First-principles data

formula, symmetry, case, expt., method, remark, cell volume per atom [Å³ per atom]
In2AlGaSe6, R3m, +1.5% uniaxial strain parallel to [11-20], -, r²SCAN+D3(BJ), -, 25.6
MnMoPtNi, Pmmm, -, -, r2SCAN, doubtful, 13.7
LuNiIn2, Cmcm, +2.4% biaxial strain in the (001) plane, -, PET-MAD-S 1.6 (machine-learned potential), -, 20.0
Mo3Si4C7, R3m, under an applied pressure of 7.5 GPa, -, PET-OMat-S (machine-learned potential), -, 11.0
SrO2, Pa-3, -, SrO2 (I4/mmm): volume 13.76 Å³/atom (diffraction), HSE06, -, 16.0
Co2Cu3Fe3, Pm, -, -, PBEsol, -, 11.0
Ba5AuZn4, P4/mmm, +0.75% uniaxial strain parallel to [100], -, r2SCAN, -, 33.5
PbZn2O3, Immm, at 10 GPa, -, PBEsol, -, 11.7